Computed values

| Compound | Space group | Case | Theory | V/N [Å³/atom] | experiment |
|---|---|---|---|---|---|
| IrTe2 | P-3m1 | - | r2SCAN+rVV10 | 24.4 | IrTe2 (C2): volume 23.77 Å³/atom (100 K, diffraction) |
| SnAlNb4C2 | P-6m2 | - | r2SCAN meta-GGA | 15.2 | - |
| SnIn2ZnO6 | Ibca | - | r2SCAN+rVV10 | 12.3 | - |
| Pd8Ge2Sb | C2/m | - | r2SCAN meta-GGA | 15.7 | - |
| Mo2Y5O12 | C2/m | - | r2SCAN meta-GGA | 13.2 | volume 13.10 Å³/atom (diffraction) |
| CdNa2SiS4 | Pmn21 | treated as non-magnetic | r2SCANh | 24.3 | - |
| MgNb3Ru4 | I4/mmm | - | r2SCAN meta-GGA | 15.4 | - |
| CdMg2Se3 | Cc | - | PBE0 | 27.1 | - |
| AlOsZr | Amm2 | - | r2SCAN meta-GGA | 16.9 | - |
| Ta3VCr7Al | P3m1 | - | r2SCAN meta-GGA | 13.6 | - |
| ordered CdGe0.5Si0.5P2 | I-4 | - | r2SCAN meta-GGA | 21.8 | - |
| W4InCuLa2O16 | P1 | - | HSE06 hybrid DFT | 14.4 | - |